Computed values

1. FeV2Se4 [C2/m, monoclinic]: r2SCAN enthalpy of formation -0.81 eV atom⁻¹
2. Rb2MgI4 [I4/mmm, tetragonal]: r²SCAN+rVV10 net spin moment 0.00 μB/atom
3. Th4C2O [C2/m, monoclinic]: r2SCAN mass density 11.11 g/cc, E_hull (compound itself excluded from the hull) 73 meV per atom, cohesive energy Ec 7.06 eV atom⁻¹, DOS at EF 0.62 per eV per atom
4. InGaS3 [Cmc2_1, orthorhombic]: G0W0 with spin-orbit coupling computed energy gap 3.01 eV; vs observed: InGaS3 (P61): band gap = 2.73 eV (imaging spectroscopic ellipsometry)